Computed values

When a 2D sheet of skippenite (Bi2Se2Te) [R-3m] (number of layers: 3) is calculated with HSE06@PBE, the calculated minimum vertical band gap is 1.063 eV. When bulk Bi2Se2Te (alloy, R-3m) is measured, the band gap is 0.25 eV (ARPES at 10-80 K).